Simulation summary

La$_{2}$Pd$_{2}$O$_{3}$N in Fmmm | GGA-PBEsol | E$_{f}$ -1.7 eV per atom
double perovskite Ba$_{2}$YSbO$_{6}$ | DFT-LDA | E$_{f}$ -3.1 eV per atom
K$_{5}$ClI$_{4}$ in Immm | rev-vdW-DF2 | E$_{f}$ -1.8 eV per atom
K$_{2}$PbSe$_{2}$O$_{8}$ in R$\bar{3}$m | WC (remark: doubtful: it includes the strain energy of another functional's geometry) | E$_{f}$ -1.2 eV per atom
In$_{2}$Al$_{3}$As$_{5}$ in I$\bar{4}$m2 | TM | E$_{f}$ -0.3 eV per atom
Na$_{2}$YAgI$_{2}$Br$_{4}$ in P1 | HSE | E$_{f}$ -1.6 eV per atom
SrTiO$_{3}$ in P2$_{1}$/m | SCAN (remark: doubtful: it includes the strain energy of another functional's geometry) | E$_{f}$ -3.4 eV per atom; vs measured: SrTiO3 (perovskite, Pm-3m): formation enthalpy -1653 kJ/mol (galvanic cell measurements)
NbNi$_{2}$Si$_{2}$ in I4/mmm | mBEEF | E$_{f}$ -0.6 eV per atom
Sb$_{6}$O$_{8}$S in R$\bar{3}$ | GGA-PBEsol | E$_{f}$ -1.2 eV per atom
WAlS$_{4}$ in P2$_{1}$/c | AM05 | E$_{f}$ -0.6 eV per atom
Ti$_{4}$WZn$_{3}$ in P4/mmm | rMS-RPBEl (remark: doubtful: it includes the strain energy of another functional's geometry) | E$_{f}$ -0.2 eV per atom
La$_{2}$NBi in P4/nmm | HSE | E$_{f}$ -1.4 eV per atom
CdAl4As4S in R3m | AM05 | E$_{f}$ -0.4 eV per atom
AsCrF$_{6}$ in R$\bar{3}$ | RPA@r2SCAN | E$_{f}$ -2.4 eV per atom
Mg4SnTe5 in Immm | r2SCAN+rVV10 (remark: doubtful: it includes the strain energy of another functional's geometry) | E$_{f}$ -0.8 eV per atom
Y$_{2}$AuAg$_{3}$ in P4mm | mBEEF (remark: doubtful: it includes the strain energy of another functional's geometry) | E$_{f}$ -0.6 eV per atom
YAgCu in I4mm | GGA-PBEsol | E$_{f}$ -0.2 eV per atom
OsIr7 in Fm-3m | SevenNet-0 (machine-learned potential) | E$_{f}$ 0.0 eV per atom
MgCd$_{2}$Zn$_{3}$O$_{6}$ in P3m1 | r2SCAN+D3(BJ)-ATM (remark: doubtful: it includes the strain energy of another functional's geometry) | E$_{f}$ -1.6 eV per atom
TiRu$_{4}$Al$_{3}$ in I4/mmm | HSE | E$_{f}$ -0.9 eV per atom
ScZr$_{3}$Ge$_{2}$ in P$\bar{4}$m2 | vdW-DF-C09 (remark: doubtful: it includes the strain energy of another functional's geometry) | E$_{f}$ -0.7 eV per atom
Sr$_{2}$LaFe$_{3}$O$_{9}$ in P$\bar{3}$m1 | r2SCAN+rVV10 (remark: doubtful: it includes the strain energy of another functional's geometry) | E$_{f}$ -2.5 eV per atom
Mg$_{3}$CuGa$_{3}$Ge$_{2}$ in P$\bar{6}$2m | DFT-LDA | E$_{f}$ -0.2 eV per atom
Hg6S3Se2Te in R3m | PET-OMat-S (machine-learned potential) | E$_{f}$ -0.1 eV per atom